DFT results

cubic perovskite TaNaO3, +3% shear strain between [110] and [001] / PBE0@PBE / calculated smallest direct gap 5.442 eV [measured: unstrained TaNaO3 (orthorhombic perovskite, Pnma): band gap 4.0 eV]
AlGaO3 (R32) / GW (G0W0@PBE) / calculated smallest direct gap 6.027 eV [measured: AlGaO3 (alloy, R-3c): band gap 6.45 eV (film, XPS energy-loss onset)]
thortveitite-type In2Ge2O7 (C2/m) / HSEsol / calculated smallest direct gap 3.708 eV [measured: band gap 4.43 eV]
ZnPbSe2 (P3m1) / PBE / calculated smallest direct gap 1.332 eV
CdZnCl4 (C2/m), -1.2% biaxial strain in the (100) plane / PBE+D3(BJ) / calculated smallest direct gap 3.874 eV
KMgBi (P4/nmm) / r²SCAN / calculated smallest direct gap 0.930 eV [measured: band gap 0.02 eV (single crystal, 5.2 K, scanning tunnelling spectroscopy)]
ZrPbSr2O6 (P4/mmm) / revPBE / calculated smallest direct gap 1.195 eV
MgPbO2 (P4mm), on the lattice of MgSnO2 / r²SCAN / calculated smallest direct gap 2.544 eV
β-Si3N4 (P6_3/m), +1% uniaxial strain along [0001] / GFN1-xTB (tight binding) / calculated smallest direct gap 5.304 eV [measured: unstrained Si3N4 (Fd-3m): band gap 5.05 eV]
InS (I4/mcm), +2.25% uniaxial strain along [110], other dimensions held / PBEsol (remark: doubtful: the gap is so narrow that the bands may be crossed or inverted) / calculated smallest direct gap 0.020 eV [measured: unstrained InS (Pnnm): smallest direct gap 2.45 eV (single crystal, 290 K, electroreflectance)]
cubic TiBaO3 / PBE / calculated smallest direct gap 1.883 eV [measured: band gap 3.41 eV (thermal gap from high-temperature equilibrium conductivity (above 600 C), conductivity minimum vs PO2)]
K2TeO3 (P-3), -4.5% biaxial strain in the (0001) plane, other dimensions held / LAK / calculated smallest direct gap 4.116 eV
chalcopyrite InCuSe2, +1.5% shear strain between [100] and [001] / HSE06 / calculated smallest direct gap 0.742 eV [measured: unstrained InCuSe2 (chalcopyrite, I-42d): band gap 1.01 eV (quoted experimental gap-composition relation)]
half-Heusler SnAuSc (F-43m), +3% uniaxial strain along [001], other dimensions held / HSE06 / calculated smallest direct gap 1.595 eV
Cu3In2AlO6 (P-3m1), +1% biaxial strain in the (10-10) plane / PBEsol / calculated smallest direct gap 0.881 eV
GeSi3 (Cmcm) / HSE06@PBE / calculated smallest direct gap 1.122 eV